optB86b-vdW gives Rh2Si (Pnma) a volume of 13.2 Å³ per atom.

PBE0 gives beryllonite (NaBePO4) a volume of 10.8 Å³ per atom. Measurements on it find a volume of 10.74 Å³/atom (diffraction).

PBE gives SbTeI (C2/m, no. 12) a volume of 39.8 Å³ per atom. Measurements on SbTeI (C2/m) find a volume of 34.63 Å³/atom (diffraction).

HSE06 gives orpiment (As2S3) (remark: it relaxed far from the starting structure) a volume of 28.9 Å³ per atom. Experiment gives As2S3 (P21/c) a volume of 23.14 Å³/atom (diffraction).

BEEF-vdW gives CsTmCdTe3 (Cmcm, no. 63) a volume of 39.3 Å³ per atom. Measurements on CsTmCdTe3 (Cmcm) find a volume of 36.54 Å³/atom (293 K, diffraction).

revPBE gives Na2Ti2Sb2O (I4/mmm, no. 139) a volume of 21.3 Å³ per atom. As measured, it has a volume of 20.40 Å³/atom (diffraction).

vdW-DF2 gives 1T-TiTe2 (P-3m1, no. 164) a volume of 31.5 Å³ per atom. In the lab, TiTe2 (P-3m1) shows a volume of 26.76 Å³/atom (diffraction).

rVV10 predicts that half-Heusler YNiSb has a volume of 21.9 Å³ per atom. Measurements on it find a volume of 20.96 Å³/atom (diffraction).

PBEsol gives spinel MnFe2O4 (Fd-3m, no. 227) a volume of 10.3 Å³ per atom. When it is measured, the volume is 10.96 Å³/atom (diffraction).

HSE06 gives θ-CuAl2 a volume of 14.7 Å³ per atom. In the lab, CuAl2 (I4/mcm) shows a volume of 14.96 Å³/atom (diffraction).

PBE0 gives alpha-quartz GeO2 (P3121) a volume of 14.1 Å³ per atom. As measured, it has a volume of 13.53 Å³/atom (diffraction).

r2SCAN predicts that CrB-type YSi (Cmcm) has a volume of 21.7 Å³ per atom.

optB88-vdW gives K2EuSiSe5 (P21/c, no. 14) a volume of 28.3 Å³ per atom. In experiments on K2EuSiSe5 (P21/c), the volume is 28.44 Å³/atom (171 K, diffraction).

LAK predicts that SrB4O7 (Pmn21, no. 31) has a volume of 8.5 Å³ per atom. Measurements on it find a volume of 8.37 Å³/atom (diffraction).

AM05 predicts that marcasite FeTe2 (Pnnm, no. 58) has a volume of 20.3 Å³ per atom. Experiment gives it a volume of 21.44 Å³/atom (diffraction).

HSE06+D3 gives tetragonal MgF2 a volume of 10.7 Å³ per atom. Experimentally, it has a volume of 10.73 Å³/atom (diffraction).

HSE06+D3 predicts that orthorhombic bixbyite Mn2O3 has a volume of 10.3 Å³ per atom. As measured, Mn2O3 (Pbca) has a volume of 10.44 Å³/atom (diffraction).

vdW-DF2 predicts that Li2O (Fm-3m, no. 225) has a volume of 8.3 Å³ per atom. Measurements on it find a volume of 8.22 Å³/atom (diffraction).

LAK predicts that cubic GaV4Se8 has a volume of 21.4 Å³ per atom. In the lab, GaV4Se8 (F-43m) shows a volume of 20.02 Å³/atom (diffraction).

r2SCAN gives NbPt3 (P21/m, no. 11) a volume of 15.7 Å³ per atom. Experimentally, NbPt3 (P21/m) has a volume of 15.35 Å³/atom (diffraction).

SCAN predicts that NbBr5 (P-1, no. 2) has a volume of 32.5 Å³ per atom. In the lab, it shows a volume of 30.28 Å³/atom (215 K, diffraction).

BLYP gives ZrSnS3 (Pnma, no. 62) (remark: it relaxed far from the starting structure) a volume of 33.2 Å³ per atom. Measurements on ZrSnS3 (Pnma) find a volume of 23.63 Å³/atom (295 K, diffraction).

rVV10 gives CaTi2O4-type MgCr2O4 a volume of 9.6 Å³ per atom. Experiment gives MgCr2O4 (Fd-3m) a volume of 10.33 Å³/atom (diffraction).

LAK gives antifluorite Mg2Sn (Fm-3m) a volume of 26.5 Å³ per atom. In the lab, it shows a volume of 25.73 Å³/atom (diffraction).